First-principles data

Task: estimate the PBEsol result for Sr2Ge (Pnma).
Answer: calculated band gap 0.3 eV

Q: What does HSE06@PBE give for LiNaO (F-43m, cubic)?
A: The calculated band gap is 4.6 eV.

Task: estimate the PET-OMAD-S (machine-learned potential) result for CaNi2P2 (I4/mmm).
Answer: Voigt–Reuss–Hill shear modulus 74.95 GPa, E_VRH 187.1 GPa, elastic stiffness constant C11 237.0 GPa, elastic stiffness constant C12 57.54 GPa, elastic stiffness constant C13 76.72 GPa and elastic stiffness constant C33 217.5 GPa

Q: What does PET-OMAD-S (machine-learned potential) give for chalcopyrite LiGaTe2 (I-42d) (at 0.5 GPa)?
A: The cell volume per atom is 29 Å³/atom.

Q: What does SCAN give for AlAg (P-3m1, trigonal) (remark: doubtful)?
A: The DOS within ~0.2 eV of EF is 0.248 states/eV per atom.

Q: What does PET-OMat-S (machine-learned potential) give for WVHfC2 (R3m, rhombohedral) (remark: without LO-TO splitting)?
A: The highest optical phonon frequency at Γ is 655 cm^-1.

Task: estimate the PBEsol result for Al5RhW2 (P4/mmm, tetragonal).
Answer: lowest zone-centre optic mode frequency (negative when imaginary) 82.29 cm^-1, 300 K lattice-scattering resistivity in the basal plane 55.39 micro-ohm cm, phonon-limited resistivity along the c axis at 300 K 75.62 micro-ohm cm, electron-phonon coupling strength λ 0.625 and 300 K electron mean free path 2.905 nm

Q: What does PET-OMat-S (machine-learned potential) give for zinc-blende BP (F-43m, cubic) ((001) in-plane biaxial strain of -1.2%)?
A: The strain energy is 3.994 meV/atom and the direction-averaged in-plane stress σip (positive for tension) is -4.552 GPa.

Task: estimate the PBEsol result for YScGaN3 (P3m1).
Answer: static dielectric constant κ 50

Task: estimate the PBE+D3(BJ) result for KH (Fm-3m, cubic).
Answer: cell volume per atom 22 Å³/atom
In experiments on it, the volume is 23.15 Å³/atom (diffraction).

Task: estimate the PBEsol result for ZnO (uniaxial strain ε = +2.25% along [0001]).
Answer: cell volume per atom 12 Å³/atom
In the lab, unstrained ZnO (P63mc) shows a volume of 11.90 Å³/atom (293 K, diffraction).

Task: estimate the r²SCAN result for rhombohedral GeSe.
Answer: cell volume per atom 24 Å³/atom
As measured, GeSe (Pnma) has a volume of 22.57 Å³/atom (diffraction).